Computed values

Q: What does DFT (PBE) give for BaO (P63/mmc)?
A: The volume is 21.3 Å³/atom.

Q: What does DFT (r2SCAN) give for Br3CaRb (Pnma, orthorhombic)?
A: The formation energy is -2.22 eV/atom.

Q: What does r2SCAN+rVV10 give for Au2HgSiTe4 (I222, orthorhombic)?
A: The bulk modulus is 23 GPa.

Q: What does hybrid DFT (HSE06) give for Ti2N2BrCl (Pmm2)?
A: The calculated band gap is 1.60 eV.

Task: estimate the DFT (r2SCAN) result for EuIn2Pt (Cmcm, orthorhombic).
Answer: largest atomic moment 6.79 μB, magnetisation 0.88 T, size of the spin polarisation at Fermi level 44 % and lead of parallel spins over the best other order 10 meV per magnetic atom

Q: What does DFT (PBE) give for F4Hf (I4/mmm, tetragonal)?
A: The density is 5.83 g/cm³ and the cohesive energy is 5.85 eV/atom.
Experiment gives F4Hf (C2/c) a cohesive energy of 5.97 eV per atom (heats of formation). Experiment gives F4Hf (monoclinic, C2/c) a density of 7.13 g/cm³.

Task: estimate the r2SCAN+rVV10 result for orthorhombic LaO3Rh.
Answer: net magnetic moment 0.00 μB/atom

Task: estimate the r2SCAN+rVV10 result for rock-salt PbSe.
Answer: volume 28.9 Å³/atom
As measured, it has a volume of 28.45 Å³/atom (120 K, diffraction).

Q: What does r2SCAN+rVV10 give for V5F12 (P2) (remark: the magnetic order is undecided)?
A: The net magnetic moment is 0.18 μB/atom.

Q: What does DFT (r2SCAN) give for AgBaP (P63/mmc, hexagonal)?
A: The volume is 26.2 Å³/atom.
As measured, it has a volume of 25.76 Å³/atom (diffraction).

Task: estimate the DFT (r2SCAN) result for InMgYb (P-62m, hexagonal).
Answer: density 6.62 g/cm³, energy above competing phases -19 meV/atom, cohesive energy 2.48 eV/atom and states at Fermi level 1.07 per eV per atom

Task: estimate the DFT (r2SCAN) result for CuF6Pd2 (P21/c, monoclinic).
Answer: largest atomic moment 1.32 μB and magnetisation 0.00 T